Computed values

As measured, HfO2 (P21/c) has a volume of 11.53 Å³/atom (diffraction). We ran MACE-MPA-0 (machine-learned potential) on anatase HfO₂ and found that its V/N is 14 Å^3/atom. We ran GGA-PBE on CoRu (space group Cmme, no. 67) and found that its net magnetic moment μ is 1.2 μB per atom. We ran PET-OMat-S (machine-learned potential) on Pb₂ZrTiS₆ (space group Amm2, no. 38) and found that its formation energy from the elements is -0.9 eV atom⁻¹. Experimentally, unstrained Ta3AlC2 (P63/mmc) has a volume of 13.32 Å³/atom (293 K, diffraction). We ran r²SCAN on Ta3AlC2 (space group P63/mmc) (+1% uniaxial strain along [0001]) and found that its V/N is 13 Å^3/atom. Experiment gives CdS (F-43m) at ambient pressure a volume of 24.81 Å³/atom (diffraction). We ran PET-MAD-S 1.6 (machine-learned potential) on zinc-blende CdS (at 1 gigapascals) and found that its V/N is 25 Å^3/atom. We ran GGA-PBE on NbC (space group F4̄3m, no. 216) and found that its DOS within ~0.2 eV of EF is 0.503 states/eV per atom and its Fermi-surface average of vF is 5.275 10⁵ m/s. When B3 HfN (under biaxial strain of +2% in the (110) plane, other dimensions fixed) is calculated with PET-MAD-S 1.6 (machine-learned potential), the strain energy per atom is 15.43 meV atom⁻¹ and the mean in-plane stress (negative in compression) is 8.042 GPa. We ran GGA-PBE on RhCo (space group Pm3̄m, no. 221) and found that its Fermi-surface average of vF is 3.025 10⁵ m/s, its spin polarisation of the electronic states near the Fermi level is -82.37 %, its maximum local spin moment is 2.193 Bohr magnetons and its structural energy difference relative to the P3̄m1 form is 90.00 meV atom⁻¹. In the lab, MgSiO3 (enstatite, Pbca) shows a band gap of 8.8 eV (300 K, normal-incidence specular reflectance). When MgSiO₃ (space group Pbcn, no. 60) is calculated with HSE06@PBE, the calculated band-gap energy is 6.8 eV. When AuGaF₄ (space group Cmmm, no. 65) is calculated with DFT-LDA (remark: without LO-TO splitting), the highest-frequency Γ mode without LO–TO splitting is 572 1/cm. When SbVSe₄ (space group P6̄m2, no. 187) (in the unit cell of SbVS₄) is calculated with PBE+D3(BJ), the net magnetic moment μ is 0.1 μB per atom. When TaSi₄C₅ (space group P3m1, no. 156) (+0.75% (0001) biaxial strain) is calculated with GFN1-xTB (tight binding), the V/N is 12 Å^3/atom. We ran GGA-PBEsol on Na₂Sb₂TeSe₃ (space group Pm, no. 6) (-1% (001) biaxial strain) and found that its calculated band-gap energy is 0.7 eV. When a sheet of Nb2SnMoS8 is calculated with RPBE, the DOS within ~0.2 eV of EF is 0.389 states/eV per atom. We ran PBEsol+D3 on GaAl₂N₃ (space group P3m1, no. 156) ([112̄0], [11̄00] shear strain component = +1.5%) (remark: doubtful) and found that its orientationally averaged effective hole mass (harmonic average) is 0.620 mₑ. We ran GGA-PBEsol on ZrSnO₄ (space group Pc, no. 7) (remark: doubtful) and found that its mean Sn-site bond distance (CN = 7) is 2.214 Å.